First-principles data

| Formula | Symmetry | Case | Functional | Remark | Result | experimental value |
|---|---|---|---|---|---|---|
| MgBe₂S₃ | No. 9 | (010) surface, 5.5 Å thin film | PBEsol+D3(BJ) | doubtful: it includes the strain energy of another functional's geometry | surface energy σ 0.94 J/m² | - |
| InGa2P3 | R3 | neutral P-on-Ga antisite (site 1 of 2), 24-atom cell, from the pure elements | hybrid DFT (HSE06) | - | E_form 2.71 eV | - |
| Ga2Te5 | I4/m | - | DD-RSH-CAM | - | calculated largest Eg near the Fermi energy 1.598 eV; calculated electronic gap between occupied and empty levels 1.598 eV | Ga2Te5 (I4/m): smallest direct gap = 1.36 eV (film, optical absorption corrected for scattering) |
| Ni₅As | No. 12 | Sb-for-As substitution, 1 in every 6 substituted | DFT (r2SCAN) | - | DOS near EF (about ±0.4 eV) 1.249 states/eV per atom | - |
| Cd₄Sn₈Zn₄O₁₅N | No. 8 | - | HSE06+D3(BJ) | - | calculated largest Eg near the Fermi energy 0.211 eV; calculated electronic gap between occupied and empty levels 0.211 eV; largest single-site spin moment (m_max) 0.244 Bohr magnetons | - |
| ordered PtS₀.₂₅SeTe₀.₇₅ | No. 6 | 2D sheet, number of layers: 1 | HISS | - | calculated lowest direct bandgap 1.506 eV | - |
| ordered Hf₀.₇₅Zr₀.₂₅Se₁.₇₅Te₀.₂₅ | No. 156 | neutral Se vacancy (site 5 of 7), 36-atom supercell, referenced to the pure elements | r²SCAN+D3(BJ) | - | E_form 4.19 eV | - |
| TaW2S5Se | Cm | P substituting for S (site 3 of 3), 5% P | rVV10 | - | DOS near EF (about ±0.4 eV) 0.439 states/eV per atom | - |
| TaCoSi | Pnma | Hf substituting for Ta, 1 in 8 | DFT-PBEsol | - | DOS near EF (about ±0.4 eV) 0.498 states/eV per atom | - |
| Zr₄N₃ | No. 12 | neutral interstitial H, 42-atom simulation cell, Zr-rich chemical potentials | AM05 | doubtful: it includes the strain energy of another functional's geometry | E_form -0.76 eV | - |
| AgZn₂Ga | No. 160 | - | vdW-DF3-opt2 | - | DOS near EF (about ±0.4 eV) 0.287 states/eV per atom | - |
| In₂ZrF₆ | No. 12 | - | DFT (r2SCAN) | - | heat of formation -3.04 eV per atom | - |
| Pd₃Ni₂ | No. 15 | - | DFT (r2SCAN) | - | spin polarization near the Fermi level -72.34 %; largest single-site spin moment (m_max) 1.066 Bohr magnetons | - |
| In₆P₂As₃Sb | No. 115 | neutral In-on-As antisite defect (site 2 of 2), supercell size: 24 atoms | DFT-PBEsol | doubtful | cell spin magnetic moment 0.392 Bohr magnetons; largest single-site spin moment (m_max) 0.054 Bohr magnetons | - |
| SmOBr (samarium oxide bromide) | No. 129 | - | DFT (r2SCAN) | - | net spin moment 1.67 μ_B/atom | - |
| BaMo3Te3 | P63/m | (0001) surface, 11.4 Å film | rMS-RPBEl | - | DOS near EF (about ±0.2 eV) 0.495 states/eV per atom | - |